With DFT (PBEsol), we obtain for orthorhombic ordered W0.5Mo0.5C in No. 25 a density of states within about 0.2 eV of the Fermi level of 0.186 states/eV per atom and a mean Fermi velocity of 5.072 10⁵ m/s.
Calculations on PbSiCSn in Cm (at 1.5 GPa) with AM05 yield a density of states within about 0.4 eV of the Fermi level of 0.319 states/eV per atom.
Calculations on orthorhombic HfTa2W2C5 in No. 44 (under uniaxial strain of -1.2% in the [010] direction) with DFT (PBEsol) yield a calculated band gap of 0.00 eV.
Calculations on MnFe2Pd4Pt5 in Pmm2 with SevenNet-l3i5 (machine-learned potential) yield a bulk modulus of 193 GPa.
With DFT (PBEsol), we obtain for tetragonal ordered Ta0.5Nb0.5C in No. 123 (in the unit cell of TaNbN2) (remark: doubtful) a mean Fermi velocity of 8.988 10⁵ m/s.
Calculations on rhombohedral Mg2GeSiO6 in No. 146 with DFT (PBE) (remark: doubtful: it includes the strain energy of another functional's geometry) yield a formation energy of -2.30 eV/atom.
With HSE06 hybrid DFT, we obtain for hexagonal GaBP2 in No. 187 a calculated smallest direct gap of 1.594 eV.
Calculations on monoclinic ordered GaP0.5As0.5 in No. 6 (+1.2% (010) biaxial strain) with DFT-LDA yield a hole mass (harmonic mean over directions) of 0.135 m_e, an energy relative to the unstrained cell of 3.119 meV/atom and a mean in-plane stress, positive in tension of 2.077 GPa.
Calculations on rhombohedral ordered Mg0.5Cd0.5S in No. 166 (under uniaxial strain of -0.8% in the [11-20] direction) with DFT (PBE) yield a lattice constant a of 3.796 Å, a lattice constant c of 18.65 Å, a density of 4.322 g/cm³, a mean distance to the nearest neighbour of 2.653 Å, a shortest distance from Cd to its first shell of neighbours of 2.729 Å and a longest distance from Cd to its first shell of neighbours of 2.740 Å.
With PET-OMat-S (machine-learned potential), we obtain for Fe3Co2Ni in P-3m1 (+2.25% biaxial strain in the (0001) plane) an energy relative to the unstrained cell of 12.85 meV/atom and a mean in-plane stress, positive in tension of 7.779 GPa.
With DFT (PBE), we obtain for monoclinic TaNbSb2O10 in No. 6 a volume of 14.1 Å³/atom.
With r2SCAN meta-GGA, we obtain for Ba2ZrTiO6 in P4/mmm (at 8 GPa) a calculated band gap of 2.73 eV. In experiments on Ba2ZrTiO6 (alloy, Pm-3m) at ambient pressure, the band gap is 3.3 eV (diffuse reflectance).
With DFT (PBE), we obtain for tetragonal Nb5Ge3 in No. 140 (-4.5% biaxial strain in (110), no Poisson relaxation) a calculated band gap of 0.00 eV. When unstrained Nb5Ge3 (I4/mcm) is measured, the band gap is 0 eV (a metal, no gap).
Calculations on hexagonal Cd3SeTe2 in No. 186 with DFT (PBE) yield a calculated band gap of 0.26 eV.
With r2SCAN meta-GGA, we obtain for Cd2ZrTiO4S2 in I4mm (remark: doubtful: it includes the strain energy of another functional's geometry) a formation energy of -2.12 eV/atom.
Calculations on PdPtF6 in R-3 with PET-OMat-S (machine-learned potential) yield a bulk modulus of 34 GPa.
Calculations on SrCaPCl in P4/mmm with rSCAN yield an electron effective mass of 0.21 m_e.
With rigid-ion Morse (force field), we obtain for t-ZrO2 (under uniaxial strain of +1.5% in the [110] direction) (remark: doubtful) a volume of 11.1 Å³/atom. As measured, unstrained ZrO2 (P42/nmc) has a volume of 11.16 Å³/atom (diffraction).
With GFN1-xTB (tight binding), we obtain for Ga8P5As3 in Pm (+1.5% biaxial strain in the (100) plane, other dimensions held) an energy relative to the unstrained cell of 4.865 meV/atom and a mean in-plane stress, positive in tension of 2.178 GPa.
With DFT (PBEsol), we obtain for chalcopyrite CuAlTe2 (under uniaxial strain of -2.4% in the [110] direction) a lowest optical phonon at the zone centre (negative if imaginary) of 53.88 cm⁻¹.
With r2SCAN meta-GGA, we obtain for SnGeSb4Se8 in Cm (remark: doubtful: it includes the strain energy of another functional's geometry) a formation energy of -0.22 eV/atom.
With DFT (PBEsol), we obtain for orthorhombic Ag3PS4 in No. 31 an electron effective mass of 0.19 m_e.
Calculations on rhombohedral Pb2NI in No. 166 with DFT (PBEsol) yield a lowest optical phonon at the zone centre (negative if imaginary) of 41.79 cm⁻¹.
With BLYP, we obtain for rhombohedral Co3NiGe4 in No. 146 (-0.8% (0001) biaxial strain) (remark: doubtful: the k-mesh, or the interpolation on it, may be too coarse) a density of states within about 0.2 eV of the Fermi level of 0.482 states/eV per atom.
Calculations on monoclinic Ga5AlP5As in No. 8 with DFT (PBE) yield a hole mass (harmonic mean over directions) of 0.207 m_e.
Calculations on hexagonal AlP in No. 194 (under an applied pressure of 3 GPa) with rev-vdW-DF2 yield a volume of 21.4 Å³/atom.
With PBE0, we obtain for tetragonal ordered Cd0.5Zn0.5S in No. 115 a calculated smallest direct gap of 3.098 eV.
With DFT (PBE), we obtain for trigonal ordered Sn0.25Si0.25Ge0.5 in No. 156 (under an applied pressure of 1.5 GPa) a volume of 25.1 Å³/atom.
With SevenNet-0 (machine-learned potential), we obtain for Cd2ZnO3 in P-6m2 a bulk modulus of 113 GPa.
Calculations on tetragonal Sr2ZrTiO6 in No. 123 (P4/mmm-ordered, unlike-pair fraction 33%) with rigid-ion Morse (force field) yield an energy relative to the Fm-3m order of 22.34 meV/atom.
With RPBE, we obtain for monoclinic Ti3NiSi4 in No. 6 a density of states within about 0.2 eV of the Fermi level of 0.597 states/eV per atom.
With DFT (PBEsol), we obtain for cubic ordered AlAs0.25P0.75 in No. 215 a formation energy of -0.54 eV/atom.